Computed values

- monoclinic CaV5O7 (No. 11): r2SCAN+U mean atoms-in-molecules (AIM) charge on Ca 1.57 e, mean atoms-in-molecules (AIM) charge on V 1.66 e, mean atoms-in-molecules (AIM) charge on O -1.41 e
- tetragonal YPdAuSi2 (No. 119): r²SCAN Y 4d projected DOS at the Fermi level (states/eV per Y atom) 0.46, Pd 4d projected DOS at the Fermi level (states/eV per Pd atom) 0.21, Au 5d projected DOS at the Fermi level (states/eV per Au atom) 0.098, Si 3p projected DOS at the Fermi level (states/eV per Si atom) 0.24
- trigonal Tl2Zr(AsO4)2 (No. 147): r2SCAN + spin-orbit coupling magnitude of the valence-band spin splitting 0.00 meV, valence-band linear Rashba/Dresselhaus spin-splitting coefficient 0.00 eV Å, spin-splitting energy ΔE (CB) 0.00 meV, SOC-induced spin-splitting parameter α (conduction band) 0.00 eV Å
- tetragonal KCo2As2 (No. 139): r²SCAN resistivity × MFP, worst axis 119 ×10⁻¹⁶ Ω m²
- rhombohedral TlAg2ScF6 (No. 148): r²SCAN Sc–F nearest-neighbor distance 2.02 Å, Ag–F nearest-neighbor distance 2.33 Å, Tl–F nearest-neighbor distance 2.73 Å
- trigonal LaCuI (No. 164): r2SCAN+rVV10 mean La Bader volume 24.1 Å³, mean Cu Bader volume 20.6 Å³, mean I Bader volume 46.6 Å³
- monoclinic BiScS3 (No. 11): r2SCAN+rVV10 mean Bi Bader volume 23.2 Å³, mean Sc Bader volume 10.1 Å³, mean S Bader volume 30.6 Å³
- tetragonal Ba2BiCuO6 (No. 139): r²SCAN average volume per atom 14.2 Å^3/atom
- rhombohedral lunar caustic (No. 167): r²SCAN mean atoms-in-molecules (AIM) charge on Ag 0.82 e, mean atoms-in-molecules (AIM) charge on N 0.89 e, mean atoms-in-molecules (AIM) charge on O -0.57 e
- NiPdPt2 (R-3m): r²SCAN average volume per atom 14.3 Å^3/atom
- alpha-diplutonium trioxide: r2SCAN+U calculated direct gap E_g^dir 0.64 eV, calculated electronic band gap E_g with SOC included 0.41 eV
- cubic Cs2TlMoCl6 (No. 225): r2SCAN+U+rVV10 energy above hull (E_hull) 9 meV per atom, calculated density 4.02 g/cm^3, formation energy with SOC -1.708 eV per atom
- rhombohedral La4Zn2InAl (No. 166): r²SCAN (remark: metallic, and in good metals electrons carry most of the heat) Pugh's ductility index (B/G) 2.02, longitudinal wave speed c_L 3.64 km/s, transverse elastic wave velocity v_t 1.99 km/s, v_m 2.22 km/s, Debye characteristic temperature 217 K, κ_L,min 0.46 W/(m K)
- monoclinic barium bromate (No. 15): r²SCAN formation energy from the elements -0.75 eV per atom; vs observed: formation enthalpy = -752.7 kJ/mol (compiled standard thermochemical table)
- triclinic Sr4Ru4O11 (No. 1): r²SCAN resistivity × MFP, worst axis 119 ×10⁻¹⁶ Ω m², spin polarisation of the current -100 %
- TaCoRhGa (F-43m): r²SCAN R(450 nm) 49 %, R(550 nm) 54 %, R(633 nm) 49 %, R(650 nm) 49 %
- Ag2In2Bi (P4/mbm): r²SCAN formation energy from the elements 0.07 eV per atom
- TlCl (Cmcm): r2SCAN+rVV10 slope of E_g versus pressure -159 meV/GPa, calculated slope of E_g versus the natural logarithm of volume 3.77 eV, calculated a_V (lowest direct gap) 2.32 eV, bulk modulus of elasticity 23.7 GPa; vs observed: TlCl (CsCl type, Pm-3m): bulk modulus = 24.04 GPa (single crystal, 300 K, adiabatic, ultrasonic pulse)
- hexagonal perovskite Ba3DyRu2O9: r²SCAN electron density-of-states effective mass 14 m₀, effective density of states in the conduction band at room temperature 1.3e+21 per cm³, E(next same-spin CB) − E(lowest CB) 0.00 eV, hole eff. mass 4.6 m₀, hole density-of-states effective mass 6.2 m₀, effective density of states in the valence band at room temperature 3.9e+20 per cm³
- cubic Mn2NiGe (No. 216): r²SCAN mean Mn Bader volume 11.4 Å³, mean Ni Bader volume 12.7 Å³, mean Ge Bader volume 16.0 Å³
- trigonal Li3NdSb2 (No. 164): r²SCAN reflection dip wavelength λ_dip 520 nm, reflectance at the local minimum of the reflection spectrum 36 %
- triclinic Bi12PtCl12 (No. 1): r2SCAN+rVV10 mean atoms-in-molecules (AIM) charge on Bi 0.76 e, mean atoms-in-molecules (AIM) charge on Pt -1.18 e, mean atoms-in-molecules (AIM) charge on Cl -0.66 e
- Y2Au5F21 (P2/c): r²SCAN average electron effective mass 7.60 m₀
- BaNiCuAs2 (I-4m2): r²SCAN imaginary part of the interband dielectric function at 0.5 eV 46, imaginary part of the interband dielectric function at 0.75 eV 36, imaginary part of the interband dielectric function at 1 eV 16, imaginary part of the interband dielectric function at 1.25 eV 9.8, imaginary part of the interband dielectric function at 1.5 eV 5.4, imaginary part of the interband dielectric function at 2 eV 6.4